Computed values

At the DFT (r2SCAN) level, Li2BaSiS4 (I-42m, no. 121) (on the lattice of Li2RaSiS4) shows a theoretical smallest direct gap of 3.165 eV.
According to hybrid DFT (HSE06), boron nitride (BN) (Fmm2, no. 42) (+1% biaxial strain in the (010) plane) has a theoretical smallest direct gap of 5.812 eV. In the lab, BN (hexagonal (layered), P63/mmc) shows a smallest direct gap of 6.42 eV (film, 300 K, photocurrent excitation spectroscopy).
At the DFT-PBEsol level, Zn4S2SeTe (P4mm) shows a density of states within about 0.2 eV of the Fermi level of 0.122 states/eV per atom.
According to MS2, ordered Cs0.5Rb0.5Cd0.5Zn0.5F3 (F-43m, no. 216) has an electron effective mass of 0.42 electron masses.
At the DFT (r2SCAN) level, CsK2AsO4 (I-42m, no. 121) (at 10 GPa) shows a theoretical smallest direct gap of 5.042 eV.
According to DFT-PBEsol, AgCu2Cl4 (I-4, no. 82) has an elastic constant C33 of 21.44 GPa, an elastic constant C44 of 11.55 GPa, a Poisson's ratio (Hill average) of 0.326, a longitudinal speed of sound in a polycrystal of 2.596 km/s, a transverse speed of sound in a polycrystal of 1.319 km/s and an elastic Debye temperature of 155.5 K.
At the DD-r²SCANH level, SbS2 (C2/m) (-1% biaxial strain in the (001) plane) shows a theoretical band gap of 1.24 eV.
At the r²SCAN+D3(BJ) level, BaRaCaSeO6 (F-43m, no. 216) (remark: doubtful) shows a hole mass (harmonic mean over directions) of 1.969 m_e.
According to DFT-PBEsol, Fe2Ni2Tl (R-3m, no. 166) has an elastic constant C13 of 118.5 GPa, an elastic constant C33 of 178.7 GPa, an elastic constant C44 of 42.87 GPa, a largest spin moment on one atom of 2.690 μB, a Poisson's ratio (Hill average) of 0.405 and a longitudinal speed of sound in a polycrystal of 4.250 km/s.
At the MACE-MPA-0 (machine-learned potential) level, LuC3O6H3 (R3m) shows a formation energy of -1.60 eV per atom.
At the hybrid DFT (HSE06) level, SrLuAgS3 (Cmcm, no. 63) shows a formation energy of -1.74 eV per atom.
At the DFT (LDA) level, ordered HfSn0.5Ge0.5O4 (I-4m2, no. 119) (remark: doubtful) shows a hole mass (harmonic mean over directions) of 1.557 m_e.